Cu2BaO2 (I41/amd) by r2SCAN meta-GGA (remark: doubtful) => unit-cell edge length c 10.06 angstrom, shortest center-to-vertex distance in the Ba coordination polyhedron 2.626 angstrom; vs lab value: a = 5.722, c = 10.064 Å (diffraction)
gallium selenide (GaSe), nanosheet, constrained to the GaTe lattice by DFT (PBEsol) => electron affinity (EA) 4.7 eV
W (Fm-3m) by vdW-DF (remark: doubtful: the cell is unstable against strain in DFT) => elastic stiffness c11 60.60 GPa, elastic stiffness c12 388.1 GPa, elastic stiffness c44 -136.0 GPa
Al2GaAs3 (P3m1), constrained to the GaAl2P3 lattice by GW (G0W0@PBE) => calculated Eg 1.8 eV
GeSi2 (Cm), +2% axial strain in the [100] direction by GFN1-xTB (tight binding) => calculated Eg 0.3 eV
Sn3SSeTe (P3m1) by DFT (PBEsol) => E_f -0.4 eV/atom
Zn2As2O7 (C2/m), +2.4% biaxial strain in the (010) plane by DFT (PBEsol) => calculated Eg 1.6 eV
SnSi5C6 (Cm), -0.75% axial strain in the [001] direction by DFT (PBEsol) => calculated Eg 1.9 eV
InZr2S3 (P-3m1), 1.5 GPa by DFT (PBE) => relative change in volume ΔV/V0 -3.409 %
SnGeS2 (P4/mmm) by PET-OMat-S (machine-learned potential) => B0 51 GPa
VHfS4, nanosheet, +1.6% in-plane uniaxial strain perpendicular to the shortest lattice vector by DFT (PBEsol) => a 3.384 angstrom, lattice constant b 5.984 angstrom, mean nearest-neighbor separation 2.404 angstrom, geometric thickness (center to center of the outermost atoms) 2.940 angstrom, shortest center-to-vertex distance in the S coordination polyhedron 2.378 angstrom, longest S–neighbour distance in the first coordination sphere 2.516 angstrom
Hg2Sr (P6/mmm) by DFT (PBEsol) => elastic stiffness c33 34.06 GPa, elastic stiffness c44 13.83 GPa, ν (Hill average) 0.312, isotropic aggregate VP 2.461 km s⁻¹, vt (polycrystal) 1.287 km s⁻¹, ΘD (elastic) 141.4 K